DFT results

| Compound | Symmetry | Case | Functional | Remark | Result | measured |
|---|---|---|---|---|---|---|
| TiWGe2Si2 | F222 | (110) surface, 4.1 Å film | r²SCAN+D3(BJ)-ATM | - | electronic DOS in a window of about ±0.2 eV centered on the Fermi energy 0.461 states/eV per atom | - |
| tetragonal Lu2Pd2Pb | P4/mbm, #127 | - | r2SCAN | - | electronic DOS in a window of about ±0.2 eV centered on the Fermi energy 0.484 states/eV per atom | - |
| rhombohedral nickel(II) telluride (NiTe) | R-3m, #166 | 2D form, 2-layer-thick film | PBE+D3(BJ) | - | electronic DOS in a window of about ±0.2 eV centered on the Fermi energy 0.734 states/eV per atom | - |
| monoclinic ZrTiSi2 | P21/m, #11 | (0 1 0)-oriented surface, film thickness 7.4 Å | BLYP | - | electronic DOS in a window of about ±0.2 eV centered on the Fermi energy 0.600 states/eV per atom | - |
| rutile-type tungsten dioxide | - | - | PBE | - | electronic DOS in a window of about ±0.2 eV centered on the Fermi energy 0.262 states/eV per atom | - |
| oP10-iron tetraboride | - | (0 0 1)-oriented surface, film thickness 4.5 Å | LDA | doubtful | electronic DOS in a window of about ±0.2 eV centered on the Fermi energy 0.440 states/eV per atom | - |
| PtNiSi2 | P4mm | (110) surface, 9.2 Å film | RPBE | - | electronic DOS in a window of about ±0.2 eV centered on the Fermi energy 0.230 states/eV per atom | - |
| h-TiAl2 | - | (0 1 0)-oriented surface, film thickness 12.1 Å | r2SCAN | - | electronic DOS in a window of about ±0.2 eV centered on the Fermi energy 0.436 states/eV per atom | - |
| hexagonal HfMoN2 | P-6m2, #187 | (11-20)-oriented surface, film thickness 7.3 Å | PBE | - | electronic DOS in a window of about ±0.2 eV centered on the Fermi energy 0.547 states/eV per atom | - |
| monoclinic YCI | C2/m, #12 | - | PBEsol | - | electronic DOS in a window of about ±0.2 eV centered on the Fermi energy 0.277 states/eV per atom | - |
| fcc nickel | - | - | PBEsol | - | electronic DOS in a window of about ±0.2 eV centered on the Fermi energy 1.713 states/eV per atom; mean magnitude of the group velocity on the Fermi surface 2.796 10⁵ m/s; spin polarisation near the Fermi level -79.30 %; highest spin magnetic moment among all atomic sites 0.684 Bohr magnetons | ordered moment = 0.6 μB (for Ni, reduced to saturation at 0 K) |
| NaBi | - | (110)-oriented slab, approx. thickness: 12 Å, orientation: {100} (parent cubic basis), substitution: Ag for outermost Na | PBEsol | doubtful | electronic DOS in a window of about ±0.2 eV centered on the Fermi energy 0.569 states/eV per atom | - |
| cubic CrCo2Al | Fm-3m, #225 | (1 1 0)-oriented surface, film thickness 6.0 Å | WC | doubtful | electronic DOS in a window of about ±0.2 eV centered on the Fermi energy 1.071 states/eV per atom; spin polarisation near the Fermi level 30.17 %; highest spin magnetic moment among all atomic sites 2.301 Bohr magnetons | - |
| Cu3Au-type Ni3Pt | - | (1 1 1)-oriented surface, film thickness 4.2 Å | PBE | - | electronic DOS in a window of about ±0.2 eV centered on the Fermi energy 1.601 states/eV per atom; spin polarisation near the Fermi level -79.44 %; highest spin magnetic moment among all atomic sites 0.782 Bohr magnetons | - |
| rhombohedral Sc2Y | R-3m, #166 | (11-20)-oriented surface, film thickness 6.7 Å | PBEsol | - | electronic DOS in a window of about ±0.2 eV centered on the Fermi energy 2.042 states/eV per atom | - |
| hexagonal HfZrC2 | P-6m2, #187 | (11-20)-oriented surface, film thickness 5.0 Å | r2SCAN | doubtful | electronic DOS in a window of about ±0.2 eV centered on the Fermi energy 0.596 states/eV per atom | - |
| tetragonal CrNi3 | I4/mmm, #139 | (1 0 0)-oriented surface, film thickness 3.5 Å | PBEsol | not the ground state | electronic DOS in a window of about ±0.2 eV centered on the Fermi energy 1.436 states/eV per atom; spin polarisation near the Fermi level 48.57 %; highest spin magnetic moment among all atomic sites 2.394 Bohr magnetons | - |
| B32 LiCd | - | (1 1 1)-oriented surface, film thickness 15.3 Å | PBEsol | - | electronic DOS in a window of about ±0.2 eV centered on the Fermi energy 0.464 states/eV per atom | - |
| trigonal CdMn3Te4 | P-3m1, #164 | (10-10)-oriented surface, film thickness 11.0 Å | RPBE | not the ground state | electronic DOS in a window of about ±0.2 eV centered on the Fermi energy 0.565 states/eV per atom; spin polarisation near the Fermi level 17.48 %; highest spin magnetic moment among all atomic sites 4.290 Bohr magnetons | - |
| orthorhombic CoPtNi | Imm2, #44 | (0 1 0)-oriented surface, film thickness 9.1 Å | PBE | - | electronic DOS in a window of about ±0.2 eV centered on the Fermi energy 1.297 states/eV per atom; spin polarisation near the Fermi level -70.00 %; highest spin magnetic moment among all atomic sites 2.050 Bohr magnetons | - |
| tetragonal SnCuS2 | P4mm, #99 | 2D form, 1 ML | LDA | doubtful | electronic DOS in a window of about ±0.2 eV centered on the Fermi energy 0.276 states/eV per atom | - |
| B1 lanthanum monosulfide | - | - | PBE+SOC | - | electronic DOS in a window of about ±0.2 eV centered on the Fermi energy 0.564 states/eV per atom; mean magnitude of the group velocity on the Fermi surface 6.982 10⁵ m/s | - |
| iridium (Ir) | - | (111)-oriented slab, approx. thickness 11 Å, Ru instead of the outermost Ir | PBEsol | - | electronic DOS in a window of about ±0.2 eV centered on the Fermi energy 1.154 states/eV per atom | - |
| monoclinic Ir3Rh | C2/m, #12 | (0 1 0)-oriented surface, film thickness 4.1 Å | PBEsol | - | electronic DOS in a window of about ±0.2 eV centered on the Fermi energy 1.732 states/eV per atom | - |
| W3Mo | Cmmm | (010) surface, 6.7 Å film | r2SCAN | - | electronic DOS in a window of about ±0.2 eV centered on the Fermi energy 0.768 states/eV per atom | - |
| tetragonal AgAu | P4/mmm, #123 | (1 0 1)-oriented surface, film thickness 14.1 Å | r2SCAN | - | electronic DOS in a window of about ±0.2 eV centered on the Fermi energy 0.247 states/eV per atom | - |
| trigonal Al2Cu | P-3m1, #164 | (10-10)-oriented surface, film thickness 12.3 Å | PBE | - | electronic DOS in a window of about ±0.2 eV centered on the Fermi energy 0.348 states/eV per atom | - |
| cubic IrSn2 | Fm-3m, #225 | (1 1 0)-oriented surface, film thickness 4.5 Å | PBEsol | doubtful | electronic DOS in a window of about ±0.2 eV centered on the Fermi energy 0.492 states/eV per atom | - |
| monoclinic W2Cr5 | C2/m, #12 | (1 1 0)-oriented surface, film thickness 12.0 Å | r2SCAN | doubtful | electronic DOS in a window of about ±0.2 eV centered on the Fermi energy 0.828 states/eV per atom | - |
| tetragonal ScHf4N5 | I4/m, #87 | - | PBE | - | electronic DOS in a window of about ±0.2 eV centered on the Fermi energy 0.268 states/eV per atom | - |
| AuBi2 | - | (111)-oriented slab, approx. thickness 8 Å, Sb instead of the outermost Bi | LDA | - | electronic DOS in a window of about ±0.2 eV centered on the Fermi energy 0.518 states/eV per atom | - |
| Ti2C | R-3m | (11-20) surface, 6.2 Å film | PBE | - | electronic DOS in a window of about ±0.2 eV centered on the Fermi energy 1.146 states/eV per atom | - |